First-principles data

| crystal | space group | system | method | remark | result | experiment |
|---|---|---|---|---|---|---|
| orthorhombic Ca2PbO4 (calcium lead oxide) | Pbam | - | r²SCAN+rVV10 | - | electron effective mass m* 0.40 m_0 | - |
| rhombohedral MnGe2S4 | R-3m | - | r²SCAN+rVV10 | - | exfoliation energy 20.5 meV Å⁻²; exfoliation energy E_exf (dispersion term omitted) 4.12 meV Å⁻² | - |
| monoclinic Ag2CO3 | - | - | HSE06 | - | computed smallest direct band-gap energy Eg,dir 2.67 eV; bandgap calculated with spin–orbit coupling (SOC) 1.89 eV | band gap 2.5 eV (monoclinic) |
| rhombohedral Fe-Co compound Fe6Co | R-3m | - | r²SCAN+rVV10 | - | particle elongation (Gibbs–Wulff construction) 1.01; flatness of the equilibrium crystal shape 1; surface energy weighted by Wulff facet area fractions 2.97 J/m^2; energy of formation for a particle 5 nanometres in size 0.188 eV/atom; Wulff crystal sphericity 0.98 | - |
| cubic SrTiO3 | Pm-3m | (100) surface | r²SCAN+rVV10 | from the mean of two faces 2.8 eV apart | ionization potential (semilocal DFT) 5.14 eV; EA (semi-local DFT) 2.87 eV | SrTiO3 (Pm-3m): electron affinity 3.9 eV; SrTiO3 (cubic perovskite, Pm-3m): ionisation energy 7.5 eV ((001) face, photoelectron spectroscopy) |
| triclinic NiAl24B7N32 | P1 | - | HSE06 | - | computed E_gap 1.40 eV | - |
| hexagonal Gd-Pt-Sn compound GdPt2Sn(11-20) surface | P63/mmc | slab: large | learned potential, on a structure that it relaxed and DFT didn't | - | ΔE_H* (MLFF energy and relaxation, not DFT-relaxed) -0.68 eV; ΔE_N* (MLFF energy and relaxation, not DFT-relaxed) 0.27 eV; ΔE_H* − ΔE_N* (ML potential, geometry relaxed by the same potential and not by DFT) -0.95 eV | - |
| SrZn2Sb2 | P-3m1 | (10-11) surface | r²SCAN+rVV10 | - | ionization energy 3.86 eV | - |